Simulation summary

orthorhombic ordered GeSe0.5Te0.5 (Pmn2_1, #31) ((010) biaxial strain, ε = +1.2%) was studied in rev-vdW-DF2, where its volume per atom equals 26.5 A^3/atom. delafossite CuCoO2 (R-3m) was studied in vdW-DF-cx, where its volume per atom equals 9.8 A^3/atom. In the lab, it shows a volume of 10.05 Å³/atom (diffraction). pyrite-type MnTe2 (Pa-3, #205) was studied in rev-vdW-DF2, where its volume per atom equals 21.5 A^3/atom. Measurements on MnTe2 (Pa-3) find a volume of 27.89 Å³/atom (diffraction). Within DFT (r2SCAN), monoclinic Ag2MgSiS2Se2 (C2, #5) is found to have a volume per atom of 23.2 A^3/atom.